Simulation summary

formula	symmetry	method	result	lab value
Zr5CuPb3	P63/mcm	DFT-r2SCAN	bulk modulus 110 GPa	-
jeppeite (K2Ti6O13)	#12	r2SCANh	volume 12.6 Å³/atom	volume 12.73 Å³/atom (diffraction)